Calculated properties

At the MACE-MPA-0 (machine-learned potential) level, MoNi3 [Pm-3n, no. 223] shows an E_form of -0.01 eV per atom. At the rVV10 level, PbSe (lead selenide) [P6_3mc, no. 186] shows an E_form of -0.35 eV per atom. Experimentally, PbSe (Fm-3m) has a formation enthalpy of -99.5 kJ/mol (298.15 K, recalculated from 473-573 K data, electrochemical cell). According to GGA-PBEsol, Sc3Al2N5 [R-3m, no. 166] has an E_form of -1.72 eV per atom. At the r²SCAN level, CaO2 (calcium peroxide) [Cmcm, no. 63] shows an E_form of -2.09 eV per atom. In the lab, CaO2 (I4/mmm) shows a formation enthalpy of -661 kJ/mol, or -2.28 eV/atom (298 K). According to HSE, Cd4Zn2STe5 [P3m1, no. 156] (remark: doubtful: it includes the strain energy of another functional's geometry) has an E_form of -0.58 eV per atom. At the rev-vdW-DF2 level, GeS2 (germanium disulfide) [Pa-3, no. 205] shows an E_form of -0.08 eV per atom. When GeS2 (P21/c) is measured, the formation enthalpy is -125 kJ/mol, or -0.431 eV per atom (at 298 K, by fluorine bomb calorimetry). At the LDA level, W2SeS2Te [P1, no. 1] (remark: doubtful: it includes the strain energy of another functional's geometry) shows an E_form of -0.65 eV per atom. At the GGA-PBEsol level, LiBeZrAu [F-43m, no. 216] shows an E_form of -0.28 eV per atom. According to r²SCAN+rVV10, MgGa2S3Se [P1, no. 1] has an E_form of -1.08 eV per atom. According to MS2, MoTi2Al [Fm-3m] has an E_form of -0.33 eV per atom. According to r²SCAN, SrGe2Cl6 [C2/m, no. 12] (remark: doubtful: it includes the strain energy of another functional's geometry) has an E_form of -1.45 eV per atom. At the GGA-PBEsol level, NiBiSe [Pmn21] shows an E_form of -0.27 eV per atom. According to LDA, MoRu3Ge2 [P4/mmm] has an E_form of -0.16 eV per atom. At the r²SCAN+rVV10 level, MoNi4 [I4/m, no. 87] shows an E_form of -0.04 eV per atom. At the PET-MAD-S 1.6 (machine-learned potential) level, Mg3Cd2HgSe6 [P3m1, no. 156] shows an E_form of -1.03 eV per atom. According to MACE-MPA-0 (machine-learned potential), NbNi4Al5 [P4/mmm, no. 123] has an E_form of -0.60 eV per atom. According to r²SCAN, Hg3ZnSe2Te2 [R3m, no. 160] has an E_form of -0.30 eV per atom. According to WC, CaCu2In [Fm-3m] has an E_form of -0.15 eV per atom. According to vdW-DF3-opt2, Zr3Si4C7 [R3m, no. 160] has an E_form of -0.07 eV per atom. At the GGA-PBEsol level, NiCuZnAl [P4mm, no. 99] shows an E_form of -0.33 eV per atom. According to TM, BaAg2P2 [I4/mmm, no. 139] (remark: doubtful: it includes the strain energy of another functional's geometry) has an E_form of -0.46 eV per atom. According to LDA, ScRhCu2 [P4/mmm] has an E_form of -0.47 eV per atom. According to MS2, In2ZrBr6 [P-3m1, no. 164] (remark: doubtful: it includes the strain energy of another functional's geometry) has an E_form of -1.16 eV per atom. At the HSE level, BaAl2GaSi [I4mm] shows an E_form of -0.34 eV per atom. At the r²SCAN-L level, AlB2P2As [I-4m2] shows an E_form of -0.25 eV per atom. At the r²SCAN level, Ra2BaSr3Se6 [Cm] shows an E_form of -2.31 eV per atom. At the LDA level, Cu2CdSiSe2Te2 [Fmm2, no. 42] shows an E_form of -0.22 eV per atom. At the r²SCAN+SOC level, CuZnGe [F-43m, no. 216] shows an E_form of 0.03 eV per atom. At the PET-OMAD-S (machine-learned potential) level, Ta3AlB8 [P6/mmm, no. 191] shows an E_form of -0.55 eV per atom. At the LDA level, SnPtS3Te [P3m1, no. 156] (remark: doubtful: it relaxed to a cell whose proportions differ from the given one's by over 8%) shows an E_form of -0.44 eV per atom. According to GGA-PBEsol, Ba3Ti2Te6 [I4/mmm, no. 139] has an E_form of -1.18 eV per atom. According to HSE, Ag4Br3I [Pm-3m, no. 221] has an E_form of -0.49 eV per atom.